Computed values

With DFT (r2SCAN), we obtain for tetragonal Sr4Au2N (space group I4/mmm, tetragonal) a cell volume per atom of 29.5 Å³/atom.
With rVV10, we obtain for orthorhombic C2N2 (space group Pbca, orthorhombic) (at 2 GPa) a cell volume per atom of 13.8 Å³/atom.
Calculations on Cs2KRbS2 (space group P-4m2) with DFT (r2SCAN) yield a cell volume per atom of 41.3 Å³/atom.
With DFT (PBEsol), we obtain for rhombohedral NbMoCN (space group R3m, rhombohedral) a cell volume per atom of 10.6 Å³/atom.
With DFT (PBEsol), we obtain for rhombohedral RbKBaSrI6 (space group R3, rhombohedral) a cell volume per atom of 49.6 Å³/atom.
With DFT (r2SCAN), we obtain for tetragonal LuNi2Si2 (space group I4/mmm, tetragonal) a cell volume per atom of 14.3 Å³/atom.
With SevenNet-l3i5+D3(BJ) (machine-learned potential), we obtain for rhombohedral Cd6ZnSe3Te4 (space group R3m, rhombohedral) a cell volume per atom of 31.1 Å³/atom.
With DFT (PBEsol), we obtain for InAl2Sn (space group Fm-3m) a cell volume per atom of 21.7 Å³/atom.
With PET-MAD-S 1.6 (machine-learned potential), we obtain for trigonal MgCuInSn (space group P3m1, trigonal) a cell volume per atom of 21.9 Å³/atom.
Experiment gives NaSr4B3N6 (Im-3m) a volume of 15.48 Å³/atom (diffraction). With DFT (r2SCAN), we obtain for cubic NaSr4B3N6 (space group Im-3m, cubic) a cell volume per atom of 15.3 Å³/atom.
Measurements on unstrained SrTiO3 (Pm-3m) find a volume of 11.85 Å³/atom (diffraction). Calculations on rhombohedral SrTiO3 (space group R-3, rhombohedral) (+3% biaxial strain in the (10-10) plane) with DFT (r2SCAN) yield a cell volume per atom of 13.7 Å³/atom.
Calculations on cubic ZrNb (space group Fd-3m, cubic) with DFT (LDA) yield a cell volume per atom of 19.0 Å³/atom.